[PBE0+D3(BJ)-ATM] ordered Hg₀.₈Zn₀.₂S in R3m, rhombohedral, -2.4% biaxial (10-10) strain at constant perpendicular cell length: calculated smallest direct gap = 1.333 eV
[DFT (PBE)] BiCu₃S₃ in R-3, rhombohedral: calculated smallest direct gap = 0.608 eV; vs experiment: BiCu3S3 (P212121): smallest direct gap 1.18 eV (film, 80 K, optical absorption onset)
[HSE06 hybrid DFT] TiSiO₄ in Cmmm, orthorhombic: calculated smallest direct gap = 2.684 eV
[HSE06@PBE] ZrSSe, two-dimensional structure: calculated smallest direct gap = 2.314 eV
[revPBE] cubic SrTiO3 in Pm-3m, started as Pmmm: calculated smallest direct gap = 2.338 eV; vs experiment: smallest direct gap 3.75 eV (cubic perovskite, Γ-Γ)
[DFT (PBEsol)] Ta₂O₅ in Pmmn, orthorhombic, +2.25% equibiaxial strain in (001): calculated smallest direct gap = 2.726 eV; vs experiment: unstrained Ta2O5 (Amm2): band gap 4.0 eV (powder, diffuse reflectance)
[HSE06 hybrid DFT] Cr₂O₃ in R-3c, rhombohedral, +2% equibiaxial strain in (10-10): calculated smallest direct gap = 4.532 eV, largest spin moment on one atom = 2.848 μB; vs experiment: Cr2O3 (corundum, R-3c): smallest direct gap 3.2 eV (film, 300 K, UV-Vis-IR absorption); unstrained Cr2O3 (R-3c): ordered moment 2.8 μB (for Cr, 4.2 K)
[r2SCANh] B20 FeSi, -1% equibiaxial strain in (111) (remark: doubtful: the step to a band edge, which was taken from another method's bands, may not hold here): calculated smallest direct gap = 1.000 eV; vs experiment: unstrained FeSi (P213): smallest direct gap 0.08 eV (single crystal, 4.2 K, infrared reflectivity and THz spectroscopy)
[mBJ] HgZnSeTe in P3m1, trigonal: calculated smallest direct gap = 0.566 eV
[rev-vdW-DF2] Hf₂ZrS₆, two-dimensional structure, -1% equibiaxial in-plane strain: calculated smallest direct gap = 1.142 eV
[HSE06 hybrid DFT] CuAu-ordered AlInAs2 in P-4m2: calculated smallest direct gap = 1.400 eV
[GW (G0W0 from PBE)] AlB₃N₄ in P3m1, trigonal, +2% biaxial (11-20) strain at constant perpendicular cell length: calculated smallest direct gap = 6.252 eV
[HSE06 hybrid DFT] InAl₂As₂Sb in Imm2, orthorhombic, +1.6% strain applied along the [010] axis: calculated smallest direct gap = 1.340 eV
[PBE+D3] ordered GaP₀.₅Sb₀.₅ in P-4m2, tetragonal (remark: doubtful: the gap is so narrow that the bands may be crossed or inverted): calculated smallest direct gap = 0.112 eV
[HSE06@PBE] ZnAl₂SnN₄ in Pm, monoclinic: calculated smallest direct gap = 2.190 eV
[rSCAN] SrAl₂TiO₆ in R32, rhombohedral: calculated smallest direct gap = 2.225 eV
[HSE06 hybrid DFT] baddeleyite-type TiO₂, +2% equibiaxial strain in (100): calculated smallest direct gap = 3.799 eV; vs experiment: unstrained TiO2 (anatase, I41/amd): smallest direct gap 3.98 eV (experiment quoted from earlier work)
[DFT (PBE)] Ge₃SnTi₂O₉ in P4/mmm, tetragonal: calculated smallest direct gap = 2.113 eV
[BLYP] In₂GaAlO₆ in P-6m2, hexagonal: calculated smallest direct gap = 2.198 eV
[PBE0] HfSn₃O₈ in P-42m, tetragonal: calculated smallest direct gap = 4.098 eV
[r2SCAN meta-GGA] rock-salt CsF in Fm-3m, cubic: calculated smallest direct gap = 6.203 eV
[HSE06+D3(BJ)-ATM] Ba3ZrTi2O9 in Amm2, +2% biaxial strain in the (001) plane: calculated smallest direct gap = 3.810 eV
[PBEsol0] Cs₂YAsSe in P-6m2, hexagonal: calculated smallest direct gap = 0.891 eV
[HSE06@PBE] NaNbO₂ in P6₃/mmc, hexagonal: calculated smallest direct gap = 2.346 eV